Computed values

We ran MACE-MPA-0 (machine-learned potential) on zinc-blende GaAs (space group F-43m) (-2% biaxial strain in the (110) plane) and found that its volume is 23 Å³/atom. Experimentally, unstrained GaAs (F-43m) has a volume of 22.59 Å³/atom (diffraction).